DFT results

compound; space group; case; lab value; theory; result
Hg3Zn3Se4Te2; P3m1, No. 156; -; -; HSE; calculated band gap Eg 0.6 eV
CsLaS2; P63/mmc, No. 194; -; -; HSE; CBM effective mass 0.58 m_0
Ti2CrIr2CuGa2; P-4m2; +1% uniaxial strain along [100]; -; SevenNet-l3i5 (machine-learned potential); volume 14 A^3/atom
InMoN2; Pmm2, No. 25; -; -; GGA-PBEsol; volume 13 A^3/atom
UOS; P4/nmm, No. 129; -; -; PET-OMat-S (machine-learned potential); incompressibility 118 GPa
Ge3SeTe2; Immm, No. 71; -; -; PET-OMAD-S (machine-learned potential); "VRH shear modulus G 31.10 GPa; Young's modulus E in the Hill approximation 79.02 GPa; νH 0.271; polycrystalline longitudinal elastic wave velocity vl 3.966 km s⁻¹; aggregate shear-wave velocity VS 2.224 km s⁻¹; Debye temperature from elastic constants 254.4 K"
CoCu2Al4; C2/m, No. 12; +1% isotropic strain within the (001) plane; -; r²SCAN; volume 13 A^3/atom
CuTe5; Cmmm, No. 65; -; -; r²SCAN; DOS within ~0.2 eV of EF 0.347 states/eV per atom
Ru3CuAl2; P3m1, No. 156; -; -; r²SCAN; "DOS within ~0.2 eV of EF 0.845 states/eV per atom; VRH shear modulus G 86.94 GPa; Young's modulus E in the Hill approximation 229.2 GPa; C11 352.7 GPa; C12 160.6 GPa; C13 113.2 GPa"
InAl4PAs4; Imm2, No. 44; -; -; MACE-MPA-0 (machine-learned potential); heat of formation -0.4 eV/atom
ZrHf2TaSi4; Pmmm, No. 47; -; -; r2SCAN+rVV10; DOS within ~0.2 eV of EF 0.455 states/eV per atom
SrZrO3; R-3, No. 148; -; SrZrO3 (Pnma): bulk modulus = 157 GPa (powder, quoted from McKnight et al. and Knight and Bull); rigid-ion Morse (force field); incompressibility 115 GPa